GaH2N (P3m1) | r2SCAN+rVV10 | volume 10.2 Å³ per atom
β-beryllium oxide, at 10 GPa | mTASK | calculated smallest direct gap 10.37 eV [lab value: BeO (wurtzite, P63mc) at ambient pressure: band gap 10.6 eV]